| Crystal | Symmetry | System | measured | Theory | Remark | E_form [eV atom⁻¹] |
|---|---|---|---|---|---|---|
| ordered Na0.75Li0.25BeSb | I4mm | - | - | DFT (PBEsol) | - | -0.16 |
| B2CV6 | R-3 | - | - | DFT (PBEsol) | - | -0.29 |
| In3O6Sn2Ti | C2/m | - | - | MACE-MPA-0 (machine-learned potential) | - | -1.44 |
| Bi4Sb2Se4Te5 | Cm | - | - | SevenNet-0+D3(BJ) (machine-learned potential) | - | -0.28 |
| Cs2SbTl | Imm2 | - | - | DFT (PBEsol) | - | -0.35 |
| CoGa2Al6 | P-62m | - | - | r2SCAN meta-GGA | - | -0.13 |
| NbNi3 | P63/mmc | - | NbNi3 (Pmmn): formation enthalpy = -130 kJ/mol (give or take 0.049, by calorimetry) | HSE06 hybrid DFT | - | -0.21 |
| WB4 | Immm | - | - | HSE06 hybrid DFT | - | -0.12 |
| TaNbO5 | P4/nmm | - | - | r2SCAN meta-GGA | doubtful: two programs disagree under PBEsol | -2.98 |
| alpha-MoNiO4 | - | - | formation enthalpy = -251.3 kcal/mol (298 K) | HSE06 hybrid DFT | doubtful: it includes the strain energy of another functional's geometry | -1.86 |
| As2CuSe | P3m1 | sheet, 1 layer | - | HSE06+D3(BJ) | doubtful: it includes the strain energy of another functional's geometry | 0.27 |
| Ag2GeHgS2Se2 | Fmm2 | - | - | r2SCAN meta-GGA | - | -0.27 |